Computed values

WC predicts that the (11-20) surface of Sc2SeS in R3m (7.3 Å film) has a computed energy band gap of 0.00 eV.

PET-OMat-S (machine-learned potential) gives a (010)-oriented surface of orthorhombic KCNS in Pbcm (13.1 Å thick film) a surface energy γ of 0.14 J/m2.

HSE06 hybrid DFT predicts that a (112̄0)-oriented surface of trigonal MgCrF₆ in P312 (7.2 Å thick film) (remark: doubtful: this k-mesh is coarse for a metal) has an EA of 8.84 eV.

DFT-LDA predicts that a (110)-oriented surface of tetragonal Sc₅SiS₄ in I4/m (17.5 Å thick film) has a near-Fermi-level density of states (DOS, window half-width ≈ 0.2 eV) of 0.458 states/eV per atom.

HSE06 hybrid DFT gives tetragonal ScMnSi in P4/nmm a computed energy band gap of 0.00 eV.

SG4 gives Pt-site Zr (Zr_Pt) in cubic PtCu₃ in Pm3̄m (1 of 8 replaced) a near-Fermi-level density of states (DOS, window half-width ≈ 0.4 eV) of 0.435 states/eV per atom.

GW (G0W0 from HSE06) gives monoclinic ordered InTa₀.₅Nb₀.₅O₄ in P2 a computed energy band gap of 5.46 eV.

r2SCAN meta-GGA predicts that a (001) surface slab of Fe₂Pd₈Au (≈12-Å-thick layer with the outermost Pd substituted by Cu, indices in the ordered crystal's lattice basis) has a magnetic moment per atom of 0.80 Bohr magnetons per atom.

rev-vdW-DF2 gives the (100) surface of Ta9Nb2 in C2/m (7.7 Å film) a near-Fermi-level density of states (DOS, window half-width ≈ 0.2 eV) of 1.221 states/eV per atom.

r2SCAN meta-GGA predicts that a (110)-oriented surface of tetragonal Sc₄RuPd₃ in P4/mmm (9.1 Å thick film) (remark: doubtful) has a near-Fermi-level density of states (DOS, window half-width ≈ 0.2 eV) of 0.539 states/eV per atom.

PBEsol+DMFT predicts that a neutral Hf vacancy (V_Hf) (site 3 of 3) in trigonal ordered Hf₂.₅Ti₀.₅CN₂ in P3̄m1 (36-atom simulation cell) has a max. long-lived d moment (PM state) of 0.081 Bohr magnetons and a max. instantaneous d moment of 1.454 Bohr magnetons.

DFT (PBEsol) gives tetragonal NaAlSe₂ in I4̄2d a volume of 25.8 Å^3/atom. When NaAlSe2 (C2/c) is measured, the volume is 24.88 Å³/atom (diffraction).

DFT (PBEsol) gives Sr2AlSbO6 in Fm-3m a lattice constant a of 7.775 Å.

OFR2 predicts that monoclinic ordered NbMoS₃.₅Se₀.₅ in Cm has a near-Fermi-level density of states (DOS, window half-width ≈ 0.4 eV) of 0.512 states/eV per atom.

SCAN+rVV10 predicts that N-site As (As_N) in cubic antiperovskite Sr₃NBi (1 of 7 replaced) (remark: doubtful: it includes the strain energy of another functional's geometry) has a substitution energy E_sub of 0.63 eV.

HSE06 hybrid DFT gives Sc substituting for Ba in Ba2LaNbO6 in C2/m (1 in 6) a computed width of the largest electronic gap close to E_F of 4.088 eV, a computed highest occupied to lowest unoccupied eigenvalue gap of 0.000 eV, a total magnetization of the cell of 1 Bohr magnetons and a highest spin magnetic moment among all atomic sites of 0.234 Bohr magnetons.